{"compound": "In2GaNAs2(100)", "space_group": "Imm2", "system": "3.9 Å slab", "method": "WC", "VBM depth below vacuum [eV]": 5.28}
{"compound": "ordered Mg0.6Zn0.4O(100)", "space_group": "C2/m", "system": "8.7 Å slab", "method": "DFT (LDA)", "VBM depth below vacuum [eV]": 4.25}
{"compound": "ordered GaSe0.5S0.5", "space_group": "P6_3mc", "system": "two-dimensional crystal, number of layers: 4", "method": "DFT-PBE", "remark": "doubtful", "VBM depth below vacuum [eV]": 5.86}
{"compound": "CuPt-ordered Ga0.5Al0.5As(11-20)", "space_group": "R3m", "system": "10.1 Å slab", "method": "revPBE+D3(BJ)", "VBM depth below vacuum [eV]": 5.07}
{"compound": "1T-SnSSe", "system": "two-dimensional crystal, number of layers: 3", "method": "HSE06@PBE", "remark": "doubtful", "VBM depth below vacuum [eV]": 6.83}
{"compound": "Ge2Si(100)", "space_group": "Imma", "system": "5.9 Å layer with hydrogen surface passivation", "method": "DFT-PBEsol", "VBM depth below vacuum [eV]": 4.64}
{"compound": "TiGeO4(010)", "space_group": "Cmmm", "system": "12.9 Å slab", "method": "DFT-PBEsol", "VBM depth below vacuum [eV]": 7.79}
{"compound": "ordered MoS1.5Se0.5", "space_group": "Cm", "system": "two-dimensional crystal, 1-layer-thick film", "method": "r2SCAN+D3(BJ)", "remark": "doubtful", "VBM depth below vacuum [eV]": 5.76}
{"compound": "ordered Hg0.5Zn0.5Te(11-20)", "space_group": "R3m", "system": "8.9 Å slab", "method": "DFT-PBEsol", "VBM depth below vacuum [eV]": 5.08}
{"compound": "Ta2O5(010)", "space_group": "Pmmn", "system": "19.5 Å slab", "method": "DFT-r2SCAN", "VBM depth below vacuum [eV]": 5.86}
{"compound": "InAlP2", "space_group": "P3m1", "system": "(11-20) surface, 6.0 Å film", "method": "DFT-HSE06", "VBM depth below vacuum [eV]": 6.02}
{"compound": "MoSeTe", "space_group": "R3m", "system": "two-dimensional crystal, number of layers: 3", "method": "HSE06@PBE", "remark": "doubtful: the step to a band edge, which was taken from another method's bands, may not hold here", "VBM depth below vacuum [eV]": 5.57}
{"compound": "Sb2SeTe2", "space_group": "Pm", "system": "sheet, 3 layers", "method": "DFT (LDA)", "remark": "doubtful", "VBM depth below vacuum [eV]": 5.23}
{"compound": "O3-NaCoO2(11-20)", "system": "8.7 Å slab", "method": "DFT-r2SCAN", "VBM depth below vacuum [eV]": 3.65}
{"compound": "epsilon-GaSe", "system": "two-dimensional crystal, number of layers: 2", "method": "PBE+D3(BJ)", "VBM depth below vacuum [eV]": 5.46, "measured": "GaSe (P-6m2): ionisation energy 5.4 eV (ultraviolet photoemission in ultrahigh vacuum)"}
{"compound": "rock-salt MgS(001)", "system": "7.8 Å slab", "method": "DFT-r2SCAN", "VBM depth below vacuum [eV]": 5.81}
{"compound": "LiBC", "space_group": "P63/mmc", "system": "(11-20) surface, 6.9 Å film", "method": "DFT (LDA)", "VBM depth below vacuum [eV]": 4.74}
{"compound": "MgCd2Cl6", "space_group": "P-31m", "system": "sheet, 1 layer", "method": "r2SCAN+D3(BJ)", "VBM depth below vacuum [eV]": 8.35}
{"compound": "InGaAlAs3", "system": "(100) film, about 8 Å thick ({100} on the underlying tetragonal axes), with Sb for the outermost As", "method": "DFT (LDA)", "VBM depth below vacuum [eV]": 4.46}
{"compound": "Si2N2O(010)", "space_group": "Cmc2_1", "system": "8.3 Å slab", "method": "DFT-PBE", "VBM depth below vacuum [eV]": 6.54}
{"compound": "ordered W0.5Mo0.5Se2", "space_group": "Pmmn", "system": "two-dimensional crystal, 1-layer-thick film", "method": "r2SCAN+rVV10", "VBM depth below vacuum [eV]": 5.42}
{"compound": "HfSSe", "space_group": "C2/m", "system": "two-dimensional crystal, 1-layer-thick film", "method": "DFT (LDA)", "VBM depth below vacuum [eV]": 5.98}
{"compound": "Al2O3", "system": "(0001) film, about 11 Å thick, with Sc for the outermost Al", "method": "DFT-PBE", "VBM depth below vacuum [eV]": 2.96}
{"compound": "rutile-type ZrO2(001)", "system": "4.8 Å slab", "method": "DFT-PBE", "VBM depth below vacuum [eV]": 4.43}